Simulation summary

[PBE] Ga₅AsSb₄ (space group #44): cell parameter a = 4.345 Å, lattice constant b = 21.66 Å, lattice constant c = 6.100 Å, mass per unit volume = 5.269 g/cm^3, mean nearest-neighbour distance = 2.616 Å, shortest bond length from Sb to its first coordination sphere = 2.672 Å
[PET-OMat-S (machine-learned potential)] rock salt BaSe (remark: without LO-TO splitting): maximum zone-center phonon frequency (no LO-TO splitting) = 99 cm-1; vs observed: highest zone-centre phonon = 100 cm⁻¹ (infrared reflection TO mode)
[PET-OMat-S (machine-learned potential)] InN (space group #187): formation energy from the elements = 0.58 eV atom⁻¹; vs observed: InN (P63mc): formation enthalpy = -4.8 kcal/mol (298 K)
[PET-OMat-S (machine-learned potential)] Co₇LiO₈ (space group #166) (remark: doubtful): modulus of rigidity (Hill average) = 69.49 GPa, Hill-averaged Young's modulus = 180.6 GPa, ν_VRH = 0.299, vL (polycrystal) = 6.392 km s⁻¹, polycrystalline transverse sound velocity = 3.420 km s⁻¹, elastic-constant Debye temperature TD = 535.8 K
[LDA] Ni₂GeSi (space group #11), (001) biaxial strain, ε = -1%: average DOS within approximately ±0.4 eV of the Fermi level = 0.284 states/eV per atom, energy difference ΔE with respect to the unstrained lattice = 2.516 meV atom⁻¹, avg. in-plane stress (+ = tension) = -3.140 GPa
[PET-OMAD-S+D3(BJ) (machine-learned potential)] GaInSeTe (space group #160): formation energy from the elements = -0.29 eV atom⁻¹
[PBEsol] TaNbSi₂ (space group #25), uniaxial strain ∥ [001]: -2%: cell parameter a = 3.260 Å, lattice constant b = 3.993 Å, lattice constant c = 4.760 Å, mass per unit volume = 8.846 g/cm^3, mean nearest-neighbour distance = 2.646 Å, shortest bond length from Ta to its first coordination sphere = 2.645 Å
[r²SCAN] L21 Fe₂MnSi: net magnetic moment μ = 1.58 μB/atom; vs observed: saturation moment per atom = 0.4625 μB (2 K, spontaneous magnetization)
[PBE] D019 SnFe₃, (0001) biaxial strain, ε = +1%: atomic volume = 14.1 Å^3/atom; vs observed: unstrained SnFe3 (P63/mmc): volume = 13.98 Å³/atom (diffraction)
[HSE06] TiHfZr₂O₈ (space group #1): calculated band gap = 4.55 eV
[LDA] KAgBr2 (space group P-3m1): average electron effective mass = 0.27 m0
[SevenNet-l3i5+D3(BJ) (machine-learned potential)] AlGaIn₂O₆ (space group #8), (001) biaxial strain, ε = +2%: energy difference ΔE with respect to the unstrained lattice = 6.676 meV atom⁻¹, avg. in-plane stress (+ = tension) = 4.303 GPa
[LDA] BiBe₂I (space group #156) (remark: doubtful: the gap is so narrow that the bands may be inverted): mh* (harmonic average over directions) = 0.283 m0
[PBEsol] Ti₂Hf₂C₃N (space group #160): average DOS within approximately ±0.2 eV of the Fermi level = 0.185 states/eV per atom
[MACE-MPA-0+D3(BJ) (machine-learned potential)] BiSbTe₃, sheet, +1% equibiaxial in-plane strain: energy difference ΔE with respect to the unstrained lattice = 1.339 meV atom⁻¹, average in-plane stress σ2D (+ tensile, − compressive) = 0.655 N/m
[PBEsol] Ba2HfZrO6 (space group Fm-3m), +1% biaxial strain in the (001) plane: energy difference ΔE with respect to the unstrained lattice = 3.078 meV atom⁻¹, avg. in-plane stress (+ = tension) = 3.560 GPa
[PBE] wurtzite AlN (space group P63mc): vL (polycrystal) = 10.54 km s⁻¹, polycrystalline transverse sound velocity = 6.119 km s⁻¹, elastic-constant Debye temperature TD = 917.2 K; vs observed: longitudinal speed of sound = 10400 m/s (single crystal, thickness extensional mode), transverse speed of sound = 6.4 km/s (from the single-crystal elastic constants), Debye temperature = 950 K (hexagonal, from elastic constants, from polycrystalline elastic constants)
[WC] cubic double perovskite OsCaBa₂O₆: average DOS within approximately ±0.2 eV of the Fermi level = 0.509 states/eV per atom, spin polarization near the Fermi level = 71.95 %, largest single-site spin moment (m_max) = 0.945 μB
[PBEsol] InAlP2 (space group P-4m2), -3% uniaxial strain along [001], other dimensions held (remark: doubtful): average electron effective mass = 0.32 m0
[rigid-ion Morse (force field)] ZnSnO3 (space group R3c), -1.2% biaxial strain in the (0001) plane: atomic volume = 10.9 Å^3/atom
[r²SCAN] TaNb7C4N4 (space group C2), +0.8% biaxial strain in the (001) plane: average DOS within approximately ±0.4 eV of the Fermi level = 0.521 states/eV per atom, energy difference ΔE with respect to the unstrained lattice = 2.280 meV atom⁻¹, avg. in-plane stress (+ = tension) = 4.170 GPa
[PBE] AlGa₇P₈ (space group #156): calculated Eg^dir = 1.480 eV
[HSE06] BeZn3Te4 (space group P3m1), +1.8% shear strain between [1-100] and [0001]: calculated Eg^dir = 2.535 eV
[r²SCAN] ZrS₂, sheet, +1.5% equibiaxial in-plane strain: frequency of the lowest Γ-point optical mode (negative values denote imaginary frequencies) = 152.3 cm-1
[PBEsol] CuScO2 (space group P-6m2), at 7.5 GPa: calculated band gap = 0.00 eV; vs observed: CuScO2 (phase not stated) at ambient pressure: optical gap = 3.3 eV
[GFN1-xTB (tight binding)] GaAl2BAs4 (space group Cm), +0.8% uniaxial strain along [100]: atomic volume = 20.0 Å^3/atom
[r²SCAN] Ga₅CoY (space group #123): average DOS within approximately ±0.2 eV of the Fermi level = 0.271 states/eV per atom
[r²SCAN] HgPbSSe (space group #123): average DOS within approximately ±0.2 eV of the Fermi level = 0.209 states/eV per atom, average vF = 7.373 10⁵ m/s
[PBE+D3(BJ)] In2SeS (space group P-6m2): frequency of the lowest Γ-point optical mode (negative values denote imaginary frequencies) = 20.18 cm-1
[Vashishta (force field)] SiO₂ (space group #5): atomic volume = 17.2 Å^3/atom; vs observed: SiO2 (P3221): volume = 12.54 Å³/atom (diffraction)
[PBEsol] In₄Te₂SeS (space group #42), pressurized to 2 GPa: cell parameter a = 6.894 Å, lattice constant b = 11.08 Å, lattice constant c = 10.97 Å, mass per unit volume = 6.543 g/cm^3, mean nearest-neighbour distance = 2.795 Å, shortest bond length from In to its first coordination sphere = 2.505 Å
[r²SCAN] Ti4Pt3NiGe4 (space group R3m), -1.5% biaxial strain in the (0001) plane: lattice strain Δd/d0 of the (0001) planes = 1.161 %